DFT results

Compound  Space group  Case  Functional  Remark  Result  measured
intermetallic AlNi5  Cmmm, #65  -  r2SCAN  -  net magnetization 0.4 μB per atom  -
Al4 As2 Cd1 P2 S1  Pm, #6  (001) plane strained biaxially by +1.5%  HSEsol  -  calculated minimum direct band gap 2.290 eV  -
C26H28N4O2  P21/c, #14  pressurized to 1 GPa  rVV10  -  lowest ω_opt(Γ) (< 0 if imaginary) 29.95 cm-1  -
ordered C2Se0.5S2.5  Pc, #7  pressurized to 2 GPa  HSE06+D3  -  CBM effective mass 0.79 m_0  -
Pd3S  Cmcm  -1% biaxial strain in the (010) plane  r2SCAN  -  lattice parameter along the a axis 7.285 Å; length of lattice vector b 5.405 Å; c 6.343 Å; density 9.343 g/cc; average nearest-neighbour interatomic distance 2.323 Å; shortest center-to-vertex distance in the Pd coordination polyhedron 2.303 Å  unstrained Pd3S (orthorhombic high-temperature phase, Ama2): density 9.57 g/cm³ (quenched, X-ray)
TlPbI3 (thallium lead iodide)  Cmcm, #63  (001) plane strained biaxially by +3.6%  PET-MAD-S 1.6 (machine-learned potential)  -  volume 44 A^3/atom  unstrained TlPbI3 (Cmcm): volume 40.81 Å³/atom (diffraction)
Hg3 S2 Te1  P63mc, #186  at the lattice parameters of Cd3S2Te  ωB97X  -  calculated minimum direct band gap 3.485 eV  -
Ni7Zn3  C2/m  no spin  PBEsol  -  calculated energy gap 0.0 eV  -
ordered CdSe0.5Te0.5  P-4m2, #115  -  PBEsol+SOC  doubtful: the gap is so narrow that the bands may be crossed or inverted  calculated minimum direct band gap 0.093 eV  -
In4Al3P6Sb  R3m  -  r2SCAN  -  vt (polycrystal) 3.042 km s⁻¹; Debye temperature derived from elastic moduli 346.4 K  -
C4H5N3O2  P1, #1  pressurized to 2 GPa  rVV10  doubtful  CBM effective mass 2.93 m_0  -
cubic double perovskite Ba2YNbO6  -  uniaxially strained by -0.5% along [111]  HSE06@PBE  -  calculated minimum direct band gap 4.885 eV  unstrained Ba2YNbO6 (Fm-3m): band gap 3.8 eV (powder, diffuse reflectance)
ordered Ga0.375Al0.625P0.875As0.125  R3m, #160  -  HSE06  -  heat of formation -0.6 eV atom⁻¹  -
La2YIn3S6 (lanthanum yttrium indium sulfide)  C2/m, #12  -  PBEsol  -  hole effective mass mh* harmonically averaged over directions 0.324 m_0  -
intermetallic Zr2CoNi  Amm2, #38  uniaxially strained by -3% along [001]  TPSS  -  density of states N(E) averaged over approximately EF ± 0.2 eV 0.834 states/eV per atom; average vF 3.062 10⁵ m/s  -
intermetallic TaV2Ni6Hg3  Cmmm, #65  -  LDA  -  density of states N(E) averaged over approximately EF ± 0.4 eV 0.980 states/eV per atom  -